Calculated properties

At the HSE06 level, a zirconium(IV) oxide(100) slab (No. 137) (5.4 Å thick) shows a calculated smallest direct gap of 4.117 eV. In the lab, ZrO2 (tetragonal, P42/nmc) shows a smallest direct gap of 5.87 eV (film, nanostructure, 5 nm layers in Al2O3 nanolaminate, Al2O3 absorption subtracted, optical transmission and reflection).
At the vdW-DF level, an Al2NP(11-20) slab (No. 160) (3.5 Å thick) (remark: doubtful: it includes the strain energy of another functional's geometry) shows a surface energy of 0.55 J/m².
At the SevenNet-0+D3(BJ) (machine-learned potential) level, the V(Ga)^× defect (site 1 of 2) in In2Ga2S3Se (No. 156) (biaxially strained by +1.5% in the (0001) plane, supercell of 32 atoms, pure-element chemical potentials) shows a formation energy of 2.41 eV.
According to PBE, TiMoC (P3m1) has a calculated band gap of 0.00 eV.
According to PBE, In2AlGaO6 (No. 146) (remark: doubtful: the cell and its end members may not have kept one structure) has an energy of mixing from InAlO3 and InGaO3 in the R32 structure of -1.185 meV/atom.
According to SevenNet-0 (machine-learned potential), a Si2CGe(10-10) slab (No. 186) (8.8 Å thick) has a surface energy of 0.45 J/m².
According to PBEsol, Na3Li3ZnGa2 (Cm) has a density of states within about 0.4 eV of the Fermi level of 0.413 states/eV per atom and an energy of mixing from Na6ZnGa2 and Li6ZnGa2 in the C2/m structure of 44.70 meV/atom.
According to HSEsol, the Sb(Se)^× defect (site 2 of 2) in a sheet of BiSb3Te4Se2 (20-atom supercell) has a calculated widest gap near the Fermi level of 0.845 eV and a calculated gap between filled and empty levels of 0.000 eV.
According to PBE, NbMoO4 (No. 14) has a magnetic moment of 0.49 μB per atom.
At the rSCAN level, mercury(II) telluride (No. 216) shows a calculated band gap of 0.00 eV. In experiments on it, the band gap is 0 eV (a semimetal, at an unstated temperature).
At the r2SCAN level, a neutral As vacancy (site 1 of 4) in In5PAs4 (Cm) (30-atom cell) shows a mean outward shift of the defect site's first shell of neighbours of -0.309 Å and a largest shift of a host atom of 0.333 Å.
According to PBEsol, LaYSi (No. 139) has a lattice constant a of 4.445 Å, a lattice constant c of 16.26 Å, a density of 5.291 g/cm³, a mean distance to the nearest neighbour of 3.063 Å and a shortest distance between two atoms of 3.028 Å.
According to revTPSS, the Ag(Au) defect in Li2AuGe (No. 216) (site fraction 1/8) has a density of states within about 0.4 eV of the Fermi level of 0.243 states/eV per atom.
According to PBEsol, Ti substituting for Mo in Cr2WMoN4 (P3m1) (1 in 4) (remark: doubtful: it includes the strain energy of another functional's geometry) has a substitution energy of -2.49 eV.
At the PBEsol level, the (11-20) surface of NbMoAs2 (P-6m2) (7.9 Å film) shows a work function of 4.33 eV.
At the PBE level, Nb4CNS2 (P-3m1) shows a volume of 13.7 Å³ per atom.
According to PBE, Ca3Ag3As2P (P-62c) (remark: doubtful: it includes the strain energy of another functional's geometry) has a formation energy of -0.77 eV per atom.
At the PBE level, a 4H-metallic silver(10-10) slab (7.6 Å thick) shows a mean distance to the nearest neighbour of 2.887 Å, a distance between the film's outermost nuclei of 6.357 Å and a shortest distance between two atoms of 2.859 Å.
At the PET-OMAD-S (machine-learned potential) level, the (10-10) surface of SiNb2N3 (P-3m1) (7.4 Å film) shows a surface energy of 1.51 J/m².
At the PET-OMAD-S+D3(BJ) (machine-learned potential) level, a sheet of W3Se5S (remark: doubtful: the cell and its end members may not have kept one structure) shows an energy of mixing from WSe2 and WS2 as such sheets of -0.972 meV/atom.
At the PBEsol level, W2MoSiGe5 (No. 5) shows a volume of 14.6 Å³ per atom.
At the PBE level, GaScAl2O6 (R3) shows a volume of 9.9 Å³ per atom.
According to PBEsol, the Au(Pd) defect in LiPdGa2 (No. 225) (site fraction 1/8) has a substitution energy of 0.73 eV.
According to HSE03, a neutral H vacancy (site 1 of 2) in α-LiH2N (I-4) (64-atom cell) has a calculated gap between filled and empty levels of 2.463 eV, a net spin moment of the cell of 1 μB and a largest spin moment on one atom of 0.588 μB.
According to PBE, a CdHgTe2(11-20) slab (No. 160) (9.4 Å thick) has a surface energy of 0.15 J/m².
According to AM05, Zr4C3N (No. 221) has a density of states within about 0.4 eV of the Fermi level of 0.200 states/eV per atom and an energy of mixing from ZrN and ZrC in the Fm-3m structure of -40.31 meV/atom.
At the PBE level, the Te(Sb) defect (site 3 of 5) in Ga3Al3AsSb5 (No. 1) (site fraction 1/10) (remark: doubtful: it includes the strain energy of another functional's geometry) shows a substitution energy of -0.22 eV.
According to r2SCAN, ScInN2 (No. 6) has a lattice constant a of 4.592 Å, a lattice constant b of 4.591 Å and a lattice constant c of 7.262 Å.
At the r2SCAN level, a lead zirconate titanate 50/50(010) slab (No. 38) (16.0 Å thick) shows an ionization energy of 5.69 eV.
At the PBE level, a palladium(111) slab (11.2 Å thick) (remark: doubtful: it includes the strain energy of another functional's geometry) shows a surface energy of 1.33 J/m². Experiment gives Pd (fcc, Fm-3m) a mean surface energy of 2.1 J/m².
According to PBE, a CuZnS2(11-20) slab (No. 156) (5.6 Å thick) has a work function of 5.78 eV.
According to PBE0@PBE, an Al2PAs(010) slab (No. 8) (11.9 Å thick) has a calculated smallest direct gap of 2.877 eV.